Q: What does DFT-PBEsol give for ordered Ga₀.₅Al₀.₅As (Pmc2₁, orthorhombic)?
A: The calculated bandgap is 0.98 eV.

Task: estimate the HSEsol result for the (110) facet of CdPdO₂ (Pmna, orthorhombic) (7.0 Å thick layer).
Answer: VBM depth below vacuum 6.35 eV

Q: What does DFT-PBEsol give for Al3Ga2N5 (R-3m)?
A: The unit-cell parameter a is 2.911 Å and the cell length c is 35.70 Å.

Q: What does HSE06@PBE give for the (110) facet of B3 aluminum antimonide (8.7 Å thick layer)?
A: The calculated Eg^dir is 1.768 eV.
When bulk AlSb (F-43m) is measured, the smallest direct gap is 2.3 eV.

Task: estimate the DFT (LDA) result for the (111) facet of ordered Mg₀.₇₅Cd₀.₂₅ (Pm-3m, cubic) (5.0 Å thick layer).
Answer: calculated bandgap 0.00 eV

Q: What does DFT-PBE give for Ga₂NAs (P3m1, trigonal)?
A: The volume is 17.4 Å3/atom.

Task: estimate the DFT-PBE result for TiAl₂ (Cmmm, orthorhombic).
Answer: unit-cell parameter a 3.933 Å, lattice parameter b 12.15 Å, cell length c 4.006 Å, volumetric mass density 3.534 g cm⁻³, nearest-neighbor distance averaged over all atoms 2.731 Å and shortest interatomic contact 2.717 Å
Experiment gives it a = 3.959, b = 12.094 Å (diffraction, on the paper's own axes). Experiment gives TiAl2 (I41/amd) a density of 3.512 g/cm³ (X-ray density).

Q: What does MACE-MPA-0 (machine-learned potential) give for ordered PbSe₀.₅Te₀.₅ (R-3m, rhombohedral)?
A: The heat of formation is -0.50 eV atom⁻¹.

Q: What does DFT-PBEsol give for the (11-20) surface of RhF3 (R-3c) (9.8 Å film)?
A: The electron affinity (EA) is 6.87 eV.

Q: What does optB86b-vdW give for GaVC₂ (R3m, rhombohedral) (remark: doubtful: it includes the strain energy of another functional's geometry)?
A: The heat of formation is 0.36 eV atom⁻¹.

Task: estimate the PBE+D3(BJ) result for Zn at a substitutional site in As (arsenic) (Cmce, orthorhombic) (sublattice concentration 1/24).
Answer: substitutional energy 0.73 eV

Q: What does DFT-PBE give for the (110) facet of VMnB₈ (P2/m, monoclinic) (4.9 Å thick layer) (remark: doubtful)?
A: The nearest-neighbor distance averaged over all atoms is 1.736 Å, the slab thickness d between the centres of the outermost atoms is 3.188 Å and the shortest interatomic contact is 1.639 Å.

Task: estimate the HSE06@PBE result for the (110) facet of BCT-zinc oxide (9.8 Å thick layer).
Answer: electron affinity (EA) 4.50 eV
In experiments on ZnO (P63mc), the electron affinity is 4.17 eV.

Q: What does r2SCAN+rVV10 give for TiSnS₄ (P3m1, trigonal)?
A: The calculated widest gap in the density of states around EF is 0.583 eV and the calculated ε(lowest unoccupied) − ε(highest occupied) is 0.583 eV.

Q: What does revPBE give for substitutional S on the As site in ordered In₀.₅Al₀.₅P₀.₅As₀.₅ (Pmm2, orthorhombic) (12.5% S doping) (remark: doubtful: the moment doesn't fit the electron count, so bands are partly filled on this k-mesh)?
A: The total magnetic moment per cell is 0.668 μB and the highest spin magnetic moment among all atomic sites is 0.077 μB.

Q: What does r2SCAN+D3(BJ) give for a sheet of CuI (P3m1) (2 layers)?
A: The nearest-neighbor distance averaged over all atoms is 2.577 Å, the thickness d from the bottommost to the topmost atom is 11.02 Å and the mean interlayer distance is 7.201 Å.